{"compound": "Ruddlesden-Popper Ba₂SnO₄", "system": "Be_Sn center, 1/5 substitution", "method": "r²SCAN", "total magnetic moment per cell [Bohr magnetons]": 2, "max. atomic spin moment m_s [Bohr magnetons]": 0.420}
{"compound": "TiPtNiZn", "space_group": "I4̄m2", "system": "Nb_Ti center, 1/8 substitution", "method": "HSE06", "substitution energy E_sub [eV]": 1.40}
{"compound": "MgBeSn₂As₄(100)", "space_group": "I4̄", "system": "14.4-Å-thick slab", "method": "HISS", "ionization potential (IP) [eV]": 5.10}
{"compound": "Li₂MgZrSe₃S", "space_group": "Pm", "method": "GW (G0W0@HSE06)", "calculated electronic band gap [eV]": 1.63}
{"compound": "Ca₂Cu₃Ga₂", "space_group": "C2/m", "system": "Sn_Ga center, 1/8 substitution", "method": "optB88-vdW", "remark": "doubtful: it includes the strain energy of another functional's geometry", "substitution energy E_sub [eV]": 0.19}
{"compound": "Hf₃Zr₃In", "space_group": "P6₃/m", "system": "V_Hf× center, vs. pure elements, 28 atoms/cell", "method": "r²SCAN", "energy of formation [eV]": 2.24}
{"compound": "MoO₃", "space_group": "P1", "system": "V_O× center (site 9 of 12), 32-site supercell", "observed": "undoped MoO3 (orthorhombic alpha-MoO3, Pnma): band gap = 3.2 eV", "method": "LAK", "calculated largest E_g near the Fermi energy [eV]": 1.697, "calculated energy gap between occupied and unoccupied states [eV]": 0.000}
{"compound": "Ca₆Sn₂NF", "space_group": "Fm3̄m", "method": "HSE06", "mean atomic volume [Å^3/atom]": 23.7}
{"compound": "PtSeTe", "space_group": "P3̄m1", "system": "V_Pt× center (next to 6 Te), vs. pure elements, 36 atoms/cell", "method": "LDA", "remark": "doubtful: it includes the strain energy of another functional's geometry", "energy of formation [eV]": 2.09}
{"compound": "Ti2NbB4", "space_group": "Immm", "system": "neutral Ti vacancy, 35-atom cell", "method": "N12", "electronic DOS in a window of about ±0.4 eV centered on the Fermi energy [states/eV per atom]": 0.393}
{"compound": "D019 Ni₃In", "observed": "a = 5.32 Å (Ni3Sn type)", "method": "PBEsol", "unit cell dimension a [angstrom]": 5.266, "c [angstrom]": 4.164}
{"compound": "thortveitite-type Sc₂Si₂O₇", "system": "Lu_Sc center, 1/6 substitution", "method": "HSE06", "remark": "doubtful: it includes the strain energy of another functional's geometry", "substitution energy E_sub [eV]": -0.09}
{"compound": "ZnTiNb2O8", "space_group": "P2", "system": "neutral Ti-on-Nb antisite (6-fold site), 24-atom cell", "method": "mBEEF", "total magnetic moment per cell [Bohr magnetons]": 1, "max. atomic spin moment m_s [Bohr magnetons]": 0.422}
{"compound": "ScGe₂(001)", "space_group": "Cmcm", "system": "3.8-Å-thick slab", "method": "BEEF-vdW", "electronic DOS in a window of about ±0.2 eV centered on the Fermi energy [states/eV per atom]": 0.230}
{"compound": "InGa₅Al₂N₈", "space_group": "C222", "method": "DD-RSH-CAM", "calculated largest E_g near the Fermi energy [eV]": 3.528, "calculated energy gap between occupied and unoccupied states [eV]": 3.528}
{"compound": "C15 TiCo2", "space_group": "Fd-3m", "system": "As substituting for Co, 1 in 16", "method": "HSE06", "electronic DOS in a window of about ±0.4 eV centered on the Fermi energy [states/eV per atom]": 0.835}